Computed values

orthorhombic YF3 (Pnma) was studied in r²SCAN0, where its theoretical minimum direct energy gap equals 11.64 eV, its ρ_calc equals 5.13 g/cm3 and its energy relative to competing phases equals -1101 meV/atom. When it is measured, the density is 5.07 g/cm³.
Within r2SCAN, BaHfTe3 (#194) is found to have a ρ_calc of 6.61 g/cm3, a cohesive energy per atom of 4.41 eV per atom and a DOS(EF) of 0.177 per eV per atom.
zabuyelite (Li2CO3) (C2/c) was studied in DD-r²SCANH, where its theoretical electronic band gap equals 10.31 eV. When Li2CO3 (C2/c) is measured, the optical gap is 7.5 eV (roughly, between 7.1 and 7.6 eV by the onset's assumed shape, at 295 K, by reflection electron energy loss spectroscopy).
Mn2TeO6 (#163) was studied in r²SCAN+rVV10, where its largest atomic magnetic moment equals 4.18 Bohr magnetons, its volume magnetization μ0M equals 0.00 T and its ferromagnetic stabilization energy relative to the lowest competing magnetic order equals -10 meV per magnetic atom.
Within r2SCAN, LuPtHg (#194) is found to have a ΔEf of -0.76 eV per atom.
ZnNiF6 (#148) was studied in r²SCAN+U, where its ρ_calc equals 4.47 g/cm3 and its energy relative to competing phases equals -61 meV/atom.
Within r2SCAN, Ba2Pb(BO3)2 (C2/m) is found to have a magnetic moment per atom of 0.00 μ_B/atom.
Within r²SCAN+rVV10, Ca4SbPO (#107) is found to have a ρ_calc of 3.31 g/cm3, an energy relative to competing phases of 7 meV/atom and a cohesive energy per atom of 4.48 eV per atom.
Within r²SCAN+rVV10, UNI (#129) is found to have a ρ_calc of 8.75 g/cm3, an energy relative to competing phases of -147 meV/atom, a cohesive energy per atom of 5.72 eV per atom and a DOS(EF) of 0.48 per eV per atom.
Within PBE, CaZn2P2 (#164) is found to have a volume per atom of 19.3 Å^3/atom. In the lab, CaZn2P2 (P-3m1) shows a volume of 19.31 Å³/atom (diffraction).
GdTh2SbAs2 (#194) was studied in r²SCAN+rVV10, where its magnetic moment per atom equals 0.00 μ_B/atom.
TeF4 (P212121) was studied in r²SCAN+rVV10, where its theoretical electronic band gap equals 4.86 eV.